Simulation summary

According to r2SCAN+rVV10, Pb$_{2}$TiNbO$_{6}$ in P4/mmm has a density of states within about 0.2 eV of the Fermi level of 0.234 states/eV per atom.

At the CHGNet 0.3.0 (machine-learned potential) level, Th2Zn17-type Th$_{2}$Co$_{17}$ ([11$\bar{2}$0] axis strained by +3%, remaining dimensions unchanged) shows an energy relative to the unstrained cell of 6.648 meV/atom and a uniaxial stress, positive in tension of 5.281 GPa.

At the PBE level, antiperovskite ZnCo$_{3}$C shows a net moment of 0.21 μB/atom.

According to PBEsol, magnesium tin nitride in R3m (with the lattice vectors of MgGeN$_{2}$) has a lowest optical phonon at the zone centre (negative if imaginary) of 68.49 cm⁻¹.

According to r2SCAN+rVV10, KBiGe$_{2}$O$_{6}$ in I$\bar{4}$2m (with the lattice vectors of KBiHf$_{2}$O$_{6}$) has a mean electron mass of 1.94 m_e.

According to PBE, Sn$_{3}$CdMgSe$_{5}$ in Cm has a density of 5.697 g/cm³, a mean distance to the nearest neighbour of 2.861 Å, a lattice constant a of 13.84 Å, a lattice constant b of 4.169 Å, a lattice constant c of 10.23 Å and a β of the conventional cell of 118.7 °.

According to PBE, TiTaRuAl in P4mm has a lowest optical phonon at the zone centre (negative if imaginary) of 121.3 cm⁻¹.

According to PBEsol, Sn3Si7 in R3m (+1.5% biaxial strain in the (0001) plane) has a density of states within about 0.2 eV of the Fermi level of 0.052 states/eV per atom, an energy relative to the unstrained cell of 4.944 meV/atom and a mean in-plane stress, positive in tension of 2.215 GPa.

In experiments on unstrained GaSb (zinc blende, F-43m), the highest zone-centre phonon is 225.6 cm⁻¹ (Raman scattering). At the PBE level, zinc-blende GaSb in F-43m (+2% uniaxial strain along [111]) (remark: without LO-TO splitting) shows a top optical phonon of 210 cm-1.

At the MS2 level, MnFeNi$_{6}$ in P4/mmm shows a net moment of 1.36 μB/atom.

According to PBE, KLaMn2O6 in P4/mmm (spins alternating (001) planes) has a net moment of 0.00 μB/atom.

According to r2SCAN, CdH2 in Fm-3m has a density of 5.852 g/cm³, a mean distance to the nearest neighbour of 2.193 Å, a lattice constant a of 5.064 Å and a mean distance from the Cd site to its 8 nearest neighbours of 2.193 Å.

At the PBE level, CdZnTe$_{2}$ in R3m shows a volume of 32.9 Å³/atom.

Experimentally, unstrained Zn4InGaO7 ((1,4)-type, P63/mmc) has a = 3.284, c = 32.89 Å. According to PBE, Zn$_{4}$InGaO$_{7}$ in P6$_{3}$/mmc (+2.4% (0001) biaxial strain) has a lattice constant a of 3.405 Å, a lattice constant c of 32.62 Å, a density of 5.660 g/cm³, a mean distance to the nearest neighbour of 2.000 Å, a shortest distance from O to its first shell of neighbours of 1.966 Å and a longest distance from O to its first shell of neighbours of 2.235 Å.

At the PBEsol level, Ti$_{4}$MoCAs$_{4}$ in P3m1 shows a net moment of 0.08 μB/atom.

According to SCAN, PtNi$_{3}$SiGe$_{3}$ in Pm (-1% (001) biaxial strain) has a density of states within about 0.2 eV of the Fermi level of 0.300 states/eV per atom.